{"compound": "PdNiSn₄", "space_group": "P4/mmm", "system": "+2.25% axial strain along [001] at fixed cross-section", "method": "r²SCAN", "D(E) averaged from about 0.2 eV below to about 0.2 eV above E_F [states/eV per atom]": 0.399, "strain-induced change in total energy [meV atom⁻¹]": 4.476, "axial stress under uniaxial loading (tensile positive) [GPa]": 2.961}
{"compound": "Ca₃MgZn₂N₂P₂", "space_group": "Pm", "method": "HSE", "computed bandgap [eV]": 1.58}
{"compound": "AgF2", "space_group": "Cmce", "method": "r²SCAN+D3(BJ)+SOC", "remark": "doubtful: a missing or small moment may come from starting with too little spin, or none", "computed bandgap [eV]": 0.00, "experiment": "AgF2 (alpha-AgF2, Pbca): band gap 2.2 eV (ceramic, spectroscopic ellipsometry)"}
{"compound": "CsGaCdCl₆", "space_group": "P312", "method": "MS1", "V/N [Å^3/atom]": 32.9}